{"formula": "Pb2TeI2", "sg": "#166", "xc": "r2SCAN+rVV10", "hole mass (harmonic mean over directions) [m_e]": 0.425}
{"formula": "Al4Pb", "sg": "#87", "xc": "MACE-MPA-0 (machine-learned potential)", "formation energy [eV per atom]": 0.23}
{"formula": "ordered In0.6Al0.4As", "sg": "#119", "xc": "DFT-PBEsol", "formation energy [eV per atom]": -0.28}
{"formula": "Ni3In", "sg": "#221", "case": "[001] axis strained uniaxially by -1.2%", "xc": "DFT-HSE06", "remark": "without LO-TO splitting", "highest zone-center phonon frequency [cm⁻¹]": 255}
{"formula": "TiVGe", "sg": "#129", "case": "+2.4% shear deformation between [001] and [110]", "xc": "optB88-vdW", "density of states within about 0.2 eV of the Fermi level [states/eV per atom]": 0.571}
{"formula": "IrPtNiAl3", "sg": "P4mm", "xc": "DFT-PBEsol", "bulk modulus [GPa]": 206}
{"formula": "FeP2", "sg": "#140", "xc": "DFT-PBEsol", "formation energy [eV per atom]": -0.31, "observed": "FeP2 (Pnnm): formation enthalpy = -192 kJ/mol, or -0.663 eV/atom (298 K)"}
{"formula": "Ga2Al3Se8", "sg": "#12", "xc": "DFT-r2SCAN", "density of states within about 0.4 eV of the Fermi level [states/eV per atom]": 0.272}
{"formula": "ScKTe2", "sg": "P-3m1", "xc": "vdW-DF2", "volume [Å³ per atom]": 35.3}
{"formula": "Y6MoO12", "sg": "#148", "xc": "HSEsol", "theoretical band gap [eV]": 3.61}
{"formula": "CrCuTe4", "sg": "P2/m", "xc": "PET-OMat-S (machine-learned potential)", "shear modulus (Hill average) [GPa]": 17.17, "Young's modulus (Hill average) [GPa]": 41.73, "Poisson's ratio (Hill average)": 0.215, "longitudinal speed of sound in a polycrystal [km/s]": 2.693, "transverse speed of sound in a polycrystal [km/s]": 1.622, "elastic Debye temperature [K]": 179.0}
{"formula": "MgZr3N", "sg": "#47", "xc": "DFT-r2SCAN", "lattice constant a [Å]": 3.330, "lattice constant b [Å]": 4.427, "lattice constant c [Å]": 6.490, "density [g/cm³]": 5.415, "mean distance to the nearest neighbour [Å]": 2.435, "shortest distance from N to its first shell of neighbours [Å]": 2.213}
{"formula": "Pb2SnSe2Te", "sg": "#164", "case": "+4.5% (10-10) biaxial strain, out-of-plane dimension fixed", "xc": "rev-vdW-DF2", "remark": "without LO-TO splitting", "highest zone-center phonon frequency [cm⁻¹]": 123}
{"formula": "LuAlTa2O8", "sg": "#44", "xc": "DFT-r2SCAN", "formation energy [eV per atom]": -3.29}
{"formula": "Sr2SiO4", "sg": "#139", "xc": "DFT-PBEsol", "bulk modulus [GPa]": 139}
{"formula": "KNa2TlBr3Cl", "sg": "Pm", "xc": "PET-OMat-S+D3(BJ) (machine-learned potential)", "shear modulus (Hill average) [GPa]": 10.11, "Young's modulus (Hill average) [GPa]": 26.02, "highest zone-centre vibration of the computed cell [cm⁻¹]": 175.4, "energy of mixing from KNa2TlCl4 and KNa2TlBr4 in the P2/m structure [meV/atom]": 3.726, "Poisson's ratio (Hill average)": 0.287, "longitudinal speed of sound in a polycrystal [km/s]": 2.924}
{"formula": "Ta2MoCB2", "sg": "Pm", "xc": "MACE-MPA-0 (machine-learned potential)", "shear modulus (Hill average) [GPa]": 102.6, "Young's modulus (Hill average) [GPa]": 268.6, "Poisson's ratio (Hill average)": 0.310, "longitudinal speed of sound in a polycrystal [km/s]": 5.596, "transverse speed of sound in a polycrystal [km/s]": 2.939, "elastic Debye temperature [K]": 434.1}
{"formula": "orthorhombic SiS2", "sg": "#72", "case": "[100] axis strained uniaxially by +1.5%", "xc": "HSE06+D3", "lattice constant a [Å]": 5.648, "lattice constant b [Å]": 10.08, "lattice constant c [Å]": 5.535, "density [g/cm³]": 1.943, "mean distance to the nearest neighbour [Å]": 2.126, "shortest distance from Si to its first shell of neighbours [Å]": 2.126, "observed": "SiS2 (Ibam): a = 5.564 Å (structure determination, on the paper's own axes); unstrained SiS2 (orthorhombic, Ibam): density = 2.02 g/cm³"}
{"formula": "Sn3Pb5O12", "sg": "#1", "case": "under biaxial strain of +0.5% in the (001) plane", "xc": "DFT-HSE06", "theoretical smallest direct gap [eV]": 1.798}
{"formula": "SrV2O6", "sg": "#12", "xc": "PET-OMat-S (machine-learned potential)", "volume [Å³ per atom]": 17.2, "observed": "SrV2O6 (Pnma): volume = 12.49 Å³/atom (diffraction)"}
{"formula": "ScAlSi", "sg": "#189", "xc": "DFT-PBEsol", "bulk modulus [GPa]": 102}
{"formula": "Nb3RuN4", "sg": "#164", "xc": "DFT-HSE06", "formation energy [eV per atom]": -0.73}
{"formula": "Ga2AlBAs4", "sg": "#121", "xc": "GFN1-xTB (tight binding)", "remark": "without LO-TO splitting", "highest zone-center phonon frequency [cm⁻¹]": 511}
{"formula": "SrMg2As2", "sg": "#164", "case": "uniaxial [0001] strain of +4.5%, laterally clamped", "xc": "DFT-PBEsol", "energy relative to the unstrained cell [meV/atom]": 13.07, "uniaxial stress, positive in tension [GPa]": 3.718}